CoPt2NiAl4 in Amm2, under +1.5% of biaxial strain in the (001) plane (on the ordered crystal's own axes)
functional: DFT-PBEsol
a: 4.331 Å
b lattice parameter: 5.698 Å
c-axis lattice parameter: 8.551 Å

cubic TiSiO4 in F-43m, Al_Si defect, 1 of 4 replaced
functional: DFT-PBEsol
a: 7.981 Å
average nearest-neighbor distance at the 4-coordinate dopant site: 1.748 Å
per-atom volume change ΔV/V0: 2.805 %

trigonal titanium oxide (TiO2) in P3121
functional: DFT-PBEsol
a: 5.712 Å
c-axis lattice parameter: 6.273 Å
mass density: 2.244 g/cm³
avg. NN distance rNN: 1.808 Å
shortest nearest-neighbor distance: 1.808 Å
experiment: TiO2 (phase not stated): density 4.23 g/cm³ (fully dense)

Cd2HgS3 in I-4m2, P substituting for S (next to 4 Cd), 1 in 15
functional: DFT-r2SCAN
a: 4.193 Å
c-axis lattice parameter: 17.52 Å
average nearest-neighbor distance at the 4-coordinate dopant site: 2.501 Å
per-atom volume change ΔV/V0: -0.039 %

rhombohedral Pb2SSe in R-3m, P_S defect, 25% P doping
functional: DFT-PBEsol
a: 4.214 Å
c-axis lattice parameter: 20.73 Å
average nearest-neighbor distance at the 6-coordinate dopant site: 2.907 Å
per-atom volume change ΔV/V0: -1.481 %

monoclinic Sb3GaSe4Te2 in Cm
functional: r²SCAN+D3(BJ)
a: 19.49 Å
b lattice parameter: 4.031 Å
c-axis lattice parameter: 7.158 Å
mass density: 5.975 g/cm³
avg. NN distance rNN: 2.730 Å
lattice parameter β (conventional cell): 96.23 °

hexagonal zirconium niobium nitride (ZrNbN2) in P-6m2, O_N defect, 1 of 18 replaced
functional: DFT-PBE
a: 3.068 Å
c-axis lattice parameter: 5.590 Å
average nearest-neighbor distance at the 6-coordinate dopant site: 2.298 Å
per-atom volume change ΔV/V0: 0.181 %

rhombohedral iridium cobalt silicide (IrCo3Si4) in R3, Ge_Si defect (next to 6 Co, 1 Ir and 6 Si), 6.25% Ge doping
functional: DFT-r2SCAN
a: 6.349 Å
c-axis lattice parameter: 7.827 Å
average nearest-neighbor distance at the 13-coordinate dopant site: 2.620 Å
per-atom volume change ΔV/V0: 0.729 %

t-HfO2
functional: DFT-PBEsol
a: 3.567 Å
c-axis lattice parameter: 5.166 Å

rhombohedral indium aluminum sulfide (InAlS3) in R-3, I_S defect, 1 of 18 replaced
functional: DFT-PBE
a: 6.392 Å

tetragonal copper scandium selenide (CuScSe2) in I-42d, Cd_Sc defect, 12.5% Cd doping
functional: DFT-r2SCAN
a: 5.739 Å
c-axis lattice parameter: 11.82 Å
average nearest-neighbor distance at the 4-coordinate dopant site: 2.646 Å
per-atom volume change ΔV/V0: 0.266 %

hexagonal lanthanum iridium boride (LaIr3B2) in P6/mmm, Ba_La defect, 16.7% Ba doping
functional: DFT-r2SCAN
a: 5.693 Å
c-axis lattice parameter: 2.980 Å
average nearest-neighbor distance at the 20-coordinate dopant site: 3.230 Å
per-atom volume change ΔV/V0: 0.049 %

hexagonal Th-Ni compound Th2Ni17 in P63/mmc
functional: DFT-r2SCAN
a: 8.297 Å
c-axis lattice parameter: 7.989 Å
experiment: a = 8.37, c = 8.14 Å (Th2Ni17 type)

gallium antimonide (GaSb), Se_Sb defect, 12.5% Se doping
functional: DFT-PBE
a: 6.209 Å
average nearest-neighbor distance at the 4-coordinate dopant site: 2.668 Å
per-atom volume change ΔV/V0: -0.256 %

2H-CuAlO2
functional: DFT-PBEsol
a: 2.850 Å
c-axis lattice parameter: 11.29 Å
mass density: 5.128 g/cm³
avg. NN distance rNN: 1.868 Å
shortest nearest-neighbor distance: 1.855 Å
experiment: a = 2.863, c = 11.314 Å; CuAlO2 (delafossite, R-3m): density 5.06 g/cm³

PdNi3 in Pmmn
functional: DFT-PBEsol
a: 4.143 Å
b lattice parameter: 5.057 Å
c-axis lattice parameter: 4.406 Å
mass density: 10.16 g/cm³
avg. NN distance rNN: 2.471 Å
shortest nearest-neighbor distance: 2.452 Å

monoclinic WMoP2As2 in Cm, Te_As defect (5-fold site), 8.33% Te doping
functional: DFT-r2SCAN
a: 11.52 Å
b lattice parameter: 3.234 Å
c-axis lattice parameter: 5.202 Å
average nearest-neighbor distance at the 5-coordinate dopant site: 2.636 Å
per-atom volume change ΔV/V0: 1.331 %

α-LiAlO2
functional: DFT-PBEsol
a: 2.803 Å
c-axis lattice parameter: 14.19 Å
mass density: 3.401 g/cm³
avg. NN distance rNN: 1.962 Å
shortest nearest-neighbor distance: 1.915 Å
experiment: a = 2.8, c = 14.216 Å (α), density 3.41 g/cm³ (α)

rhombohedral scandium indium oxide (ScInO3) in R3c
functional: DFT-PBEsol
a: 5.400 Å
c-axis lattice parameter: 14.41 Å
mass density: 5.689 g/cm³
avg. NN distance rNN: 2.072 Å
shortest nearest-neighbor distance: 2.059 Å

orthorhombic cesium lanthanum silicide (CsLaSi4) in C2221, K_Cs defect, 12.5% K doping
functional: DFT-PBEsol
a: 9.238 Å
b lattice parameter: 9.570 Å
c-axis lattice parameter: 6.433 Å
average nearest-neighbor distance at the 20-coordinate dopant site: 3.679 Å
per-atom volume change ΔV/V0: -0.580 %

monoclinic Ge3Si3N8 in C2
functional: DFT-PBE
a: 9.430 Å
b lattice parameter: 6.686 Å
c-axis lattice parameter: 6.620 Å
mass density: 4.614 g/cm³
avg. NN distance rNN: 1.773 Å
lattice parameter β (conventional cell): 134.4 °

rhombohedral Ti2CN in R-3m
functional: DFT-r2SCAN
a: 3.023 Å
c-axis lattice parameter: 14.86 Å

monoclinic In3As2Sb in Pm
functional: DFT-PBE
a: 7.775 Å
b lattice parameter: 4.480 Å
c-axis lattice parameter: 10.96 Å

spinel CuCo2S4
functional: DFT-r2SCAN
a: 9.425 Å
experiment: a = 9.464 Å (diffraction)